When MoSiO<sub>5</sub> (space group P4/n) is calculated with r2SCAN+U+rVV10, the volume is 11.8 Å³/atom. When SmRuGe (space group I4/mmm) is calculated with DFT-r2SCAN, the shear modulus is 50 GPa and the Young's modulus is 127 GPa. We ran DFT-r2SCAN on the (100) surface of rutile TiO2 (space group P42/mnm) (remark: on (100), C next to Ti, H to O) and found that its barrier to splitting adsorbed CH4 in r2SCAN is 1.80 eV and its barrier to splitting gaseous CH4 in r2SCAN is 1.73 eV. When Sr<sub>8</sub>Pd (space group Fm-3m) is calculated with PBEsol, Reuss's bound at 300 K, the Reuss bulk modulus at 300 K by PBEsol is 13.6 GPa. When the (316) surface of Ti6Ru3ZnAl2 (space group I4/mmm) is calculated with DFT-r2SCAN, the surface energy is 2.05 J/m2. When a (20-21) slab of Fe<sub>3</sub>GaGe<sub>2</sub> (space group P6/mmm) is calculated with DFT-r2SCAN, the work function is 4.47 eV. We ran DFT-r2SCAN on the (0001) surface of RuIr2Zn9 (space group P63/mmc) and found that its work function is 4.69 eV. When Tm<sub>2</sub>Pt (space group Pnma) is calculated with DFT-r2SCAN, the density is 12.53 g/cm³ and the states at Fermi level is 0.81 per eV per atom. We ran DFT-r2SCAN on a (10-1) slab of K<sub>3</sub>Er<sub>2</sub>RhS<sub>6</sub> (space group C2/m) (remark: 4f levels left out) and found that its ionization energy is 4.22 eV. We ran HSE06+D3 on RbKLiAlAs<sub>2</sub> (space group Pbcm) and found that its calculated least direct gap is 2.63 eV, its calculated band gap with spin-orbit coupling is 2.54 eV, its density is 3.58 g/cm³ and its energy above competing phases is 1 meV/atom. When SrY<sub>2</sub>Zr<sub>6</sub>N<sub>9</sub> (space group P-3m1) is calculated with DFT-r2SCAN, the formation energy is -1.87 eV/atom. When Hf<sub>6</sub>Ta<sub>3</sub>Sn<sub>4</sub>C<sub>6</sub> (space group P-3m1) is calculated with DFT-PBEsol, the phonon-limited resistivity at 300 K along the best direction is 19.11 μΩ cm, the ratio of the highest to the lowest resistivity by direction is 2.73, the phonon-limited resistivity at 77 K by Ziman's formula is 3.83 μΩ cm, the rise of the phonon-limited resistivity with temperature at 300 K is 0.393 % per K, the Drude lifetime of the electrons at 300 K is 11.3 fs and the plasma energy in PBEsol is 4.22 eV. When BaAl<sub>2</sub>C<sub>2</sub> (space group I4/mcm) is calculated with DFT-r2SCAN, the shear modulus is 28 GPa and the Young's modulus is 74 GPa. When the (110) surface of FeB-type HfSi (space group Pnma) is calculated with DFT-r2SCAN, the surface energy is 1.89 J/m2. When Rb<sub>2</sub>Ba<sub>2</sub>Te<sub>3</sub> (space group I2<sub>1</sub>3) is calculated with DFT-HSE06, the calculated least direct gap is 2.93 eV. When ordered Sn<sub>0.1</sub>Ge<sub>0.9</sub> (space group P2<sub>1</sub>) is calculated with DFT-HSE06, the calculated band gap is 0.37 eV. Experimentally, Sn0.1Ge0.9 (alloy, Fd-3m) has a smallest direct gap of 0.53 eV (film, 59 nm, 82 K, photovoltage spectroscopy). When Co<sub>4</sub>(TeO<sub>6</sub>)(TeO<sub>3</sub>) (space group P-3) is calculated with r2SCAN+U+rVV10, the formation energy is -1.25 eV/atom. When neutral V<sub>C</sub> in ScNb<sub>3</sub>C<sub>3</sub> (space group I4<sub>1</sub>32) (at the C-rich extreme) is calculated with DFT-r2SCAN, the formation energy is 2.23 eV. We ran DFT-r2SCAN on Cu3Au-type Mn<sub>3</sub>Ge and found that its shear modulus is 67 GPa and its Young's modulus is 160 GPa. When La<sub>12</sub>ScPd<sub>11</sub>AgSn<sub>11</sub> (space group Amm2) is calculated with DFT-r2SCAN, the net magnetic moment is 0.01 μB/atom. When CuAu (space group Pmma) is calculated with DFT-r2SCAN, the formation energy is -0.05 eV/atom. As measured, CuAu (phase not stated) has a formation enthalpy of -4.46 kcal/mol (298.15 K). We ran DFT-r2SCAN on Hf6Pd8Al3Sn3 (space group P-4m2) and found that its net magnetic moment is 0.00 μB/atom. We ran DFT-r2SCAN on TiWFe<sub>4</sub>Al<sub>2</sub> (space group R3m) and found that its largest atomic moment is 2.26 μB, its magnetisation is 0.00 T, its size of the spin polarisation at Fermi level is 0.00 % and its lead of parallel spins over the best other order is -32 meV per magnetic atom. We ran derived from HSE06, and from the study of doping limits (r2SCAN, against HSE06's band edges) on Li3Ga5N6 (space group R3m) and found that its span between the two doping limits is 0.49 eV.